TlInCd$_{2}$F$_{4}$Cl$_{2}$ (I4mm, #107) was studied in rVV10, where its volume equals 21.7 Å³ per atom. Within hybrid DFT (HSE06), Mg4AsPN6 (Cm) (remark: doubtful: it includes the strain energy of another functional's geometry) is found to have a mixing energy relative to Mg$_{2}$PN$_{3}$ and Mg$_{2}$AsN$_{3}$ in the Cmc21 structure of 6.698 meV per atom. Within PET-OMat-S (machine-learned potential), SrMgPdSi2 (I-4m2) is found to have a formation energy from the elements of -0.55 eV atom⁻¹. BaLu$_{2}$ZnSe$_{5}$ (I4/mcm, #140) was studied in DFT-PBEsol, where its c$_{13}$ equals 38.58 GPa, its c$_{33}$ equals 123.5 GPa, its c$_{44}$ equals 26.23 GPa, its ν$_{VRH}$ equals 0.299, its polycrystalline longitudinal sound velocity equals 3.694 km s⁻¹ and its shear sound speed (polycrystalline) equals 1.976 km s⁻¹. Within DFT-PBEsol, Ti2PtAuIn2 (P-6m2) is found to have a bulk modulus B$_{0}$ of 145 GPa. Zn$_{4}$SeS$_{2}$Te (I-4, #82) was studied in DFT (r2SCAN) (remark: without LO-TO splitting), where its ω$_{max}$(Γ) equals 302 cm^-1. Within revTPSS, Ti$_{2}$Pt$_{3}$Ga (P4/mmm, #123) is found to have a formation energy from the elements of -0.78 eV atom⁻¹. GaIn4As3P2 (R3m) (at 1 GPa) was studied in hybrid DFT (HSE06), where its calculated E$_{gap}$ equals 0.61 eV. Within DFT (r2SCAN), V$_{5}$Pt (Cmmm, #65) is found to have a formation energy from the elements of -0.29 eV atom⁻¹. YHOSe (P21/m) (-4.5% biaxial strain in the (001) plane, other dimensions held) was studied in hybrid DFT (HSE06) (remark: without LO-TO splitting), where its ω$_{max}$(Γ) equals 3701 cm^-1. SnSi$_{5}$C$_{4}$Ge$_{2}$ (P3m1, #156) was studied in GFN1-xTB (tight binding), where its density of states within about 0.4 eV of the Fermi energy equals 0.118 states/eV per atom. Within DFT (r2SCAN), AcKSe2 (R-3m) is found to have a volume of 34.7 Å³ per atom. Within DFT (LDA), Ga$_{2}$Se$_{3}$S$_{2}$ (Cm, #8) is found to have an orientationally averaged effective hole mass (harmonic average) of 0.300 m0 and a maximum zone-centre vibrational frequency of the computational cell of 346.1 cm^-1. Within MS-B86bl, YNbN$_{2}$ (P6$_{3}$/mmc, #194) is found to have a formation energy from the elements of -1.37 eV atom⁻¹. Al2B3N5 (Imm2) (-1% biaxial strain in the (001) plane) was studied in hybrid DFT (HSE06), where its calculated E$_{g}$^dir equals 4.713 eV. Within DFT (r2SCAN), AlBN$_{2}$ (Pmc2$_{1}$, #26) ((001) in-plane biaxial strain of -0.5%) is found to have a maximum first-shell bond length around boron of 1.677 angstrom and a lattice strain perpendicular to the (001) planes of 0.260 %. Within PET-OMAD-S (machine-learned potential), Be$_{8}$Se$_{7}$O (P3m1, #156) is found to have a shear sound speed (polycrystalline) of 3.678 km s⁻¹ and a θ$_{D}$ from the mean sound velocity of 487.3 K. Pd$_{2}$Si (P4/nmm, #129) was studied in r2SCAN+SOC, where its volume equals 14.6 Å³ per atom. Measurements on Pd2Si (P-62m) find a volume of 13.94 Å³/atom (diffraction). LiNbRhGa (F-43m, #216) was studied in PBEsol+DMFT, where its largest lasting magnetic moment of any d shell in the paramagnetic regime equals 0.039 μ_B and its largest unscreened (instantaneous) d-shell local moment equals 1.742 μ_B. Within rSCAN, Mg2Sc2Ni (I4/mmm) (-1% biaxial strain in the (001) plane) is found to have a calculated E$_{gap}$ of 0.00 eV. CsRb$_{3}$H$_{4}$Po$_{4}$ (Imm2, #44) was studied in TASK, where its calculated E$_{gap}$ equals 0.00 eV. InGa$_{2}$Ge (Pmmm, #47) was studied in DFT-PBEsol, where its formation energy from the elements equals 0.10 eV atom⁻¹. Ca$_{3}$MgO$_{4}$ (Cmmm, #65) (under uniaxial strain of +1.6% in the [001] direction) was studied in DFT (r2SCAN), where its lowest zone-centre optic mode frequency (negative when imaginary) equals 107.0 cm^-1, its mean electronic dielectric constant ε$_{∞}$ equals 3.477 and its long-wavelength index of refraction (isotropic average) equals 1.865. Within DFT-PBEsol, AuCu$_{2}$Sn (P3m1, #156) (remark: without LO-TO splitting) is found to have an ω$_{max}$(Γ) of 223 cm^-1.